Calculated properties

AgAlP2S6 (space group Fdd2) by r2SCAN meta-GGA => main Raman peak position 392 cm⁻¹, area fraction of the most intense Raman line in per cent 38, Raman scattering efficiency of the most intense mode 1300 ×10⁻⁹ per cm per sr, Raman efficiency summed over all modes 3400 ×10⁻⁹ per cm per sr, average electronic dielectric constant 5.12
wurtzite gallium(III) arsenide by r2SCAN meta-GGA => maximum phonon wavenumber 287 cm⁻¹, highest zone-center longitudinal optical phonon frequency 287 cm⁻¹, ⟨ω<sub>ph</sub>⟩ 181 cm⁻¹, Θ<sub>D</sub> from the first moment of the phonon DOS 348 K, largest gap in the phonon spectrum 0 cm⁻¹, ZPE 33.7 meV atom⁻¹; vs experiment: GaAs (F-43m): zone-centre LO phonon 292 cm⁻¹ (298 K, low electron density limit, Raman scattering), Debye temperature 347 K (calorimetric, heat capacity from 1 to 30 K)
anatase hafnia, at 600 K by r2SCAN meta-GGA => intragranular κ<sub>lat</sub> along the a axis (grain size 100 nm) 7.3 W/m·K, grain-interior phonon thermal conductivity parallel to b at 100 nm grain size 7.3 W/m·K, intragrain lattice thermal conductivity along c for a grain size of 100 nm 3.2 W/m·K
ScInS<sub>3</sub> (space group P2<sub>1</sub>/m) by r²SCAN and r²SCAN+rVV10 => static ε<sub>r</sub> 15.2